| Compound | Space group | System | Theory | Remark | Result | expt. |
|---|---|---|---|---|---|---|
| orthorhombic Pd1 Sn4 | Ccce | - | DFT (LDA) | - | ΔH_f -0.3 eV/atom | formation enthalpy -135 kJ/mol |
| tetragonal hafnium dioxide | P42/nmc | - | HSEsol | - | calculated energy gap 6.1 eV | HfO2 (phase not stated): band gap 5.68 eV (approximate value) |
| orthorhombic dicobalt carbide | Pnnm | (100) facet, 6.5 Å slab | DFT (r2SCAN) | doubtful: it includes the strain energy of another functional's geometry | surface energy γ 2.3 J m-2 | - |
| cubic ruthenium metal | Fm-3m | - | DFT (r2SCAN) | - | average DOS within approximately ±0.2 eV of the Fermi level 1.070 states/eV per atom; avg. Fermi velocity v_F 6.900 10⁵ m/s | - |
| β-lead monoxide | Pbcm | - | hybrid DFT (HSE06) | - | calculated energy gap 2.9 eV | band gap 2.8 eV (massicot (β), approximate value) |
| hexagonal Nb1 P2 Ta1 | P-6m2 | (11-20) facet, 8.2 Å slab | PET-OMAD-S (machine-learned potential) | - | surface energy γ 2.5 J m-2 | - |
| monoclinic Mg3 O5 Zn2 | C2/m | - | rigid-ion Morse (force field) | - | mean atomic volume 9 Å³ per atom | - |
| GaSnTe2 | P4/mmm | neutral Sn vacancy, 32-atom cell | DFT (r2SCAN) | - | mean outward displacement of first-shell atoms from the defect site -0.011 Å; largest displacement of a host atom 0.061 Å | - |
| V3B4 | Immm | - | DFT (PBEsol) | - | ΔH_f -0.9 eV/atom | formation enthalpy -486.6 kJ/mol (298 K) |
| trigonal Hg1 Te2 Zn1 | P3m1 | O(i)^0 defect, periodic cell with 36 atoms | DFT (PBE) | - | calculated energy of the lowest unoccupied state relative to the highest occupied state 0.000 eV | - |
| hexagonal Cu5 W1 | P6322 | (10-10) facet, 7.8 Å slab | DFT (PBE) | - | WF 4.2 eV | - |
| monoclinic Hf1 N8 Zr7 | C2/m | Bi(Zr) defect (site 2 of 4), 1 out of 14 | DFT (r2SCAN) | - | substitution energy 7.6 eV | - |
| orthorhombic Ni1 Pd1 Si1 | Amm2 | (010) facet, 22.5 Å slab | DFT (r2SCAN) | - | average DOS within approximately ±0.2 eV of the Fermi level 0.282 states/eV per atom | - |
| 1T-titanium(IV) telluride | P-3m1 | two-dimensional crystal, 4 layers thick | PBEsol+D3(BJ)-ATM | - | calculated energy gap 0.0 eV | bulk TiTe2 (P-3m1): band gap 0 eV (metallic, no gap) |
| orthorhombic Ge2 Hf3 O16 Si2 Sn1 | Pmm2 | - | vdW-DF-cx | doubtful: it includes the strain energy of another functional's geometry | ΔE_mix vs. Immm Sn2SiGeO8 and Immm Hf2SiGeO8 4.957 meV/atom | - |
| orthorhombic Co1 Cu2 Ti1 | Pmmm | (110) facet, 6.5 Å slab | DFT (PBE) | - | average DOS within approximately ±0.2 eV of the Fermi level 0.970 states/eV per atom; spin polarization near the Fermi level -21.38 %; maximum local spin moment 0.999 Bohr magnetons | - |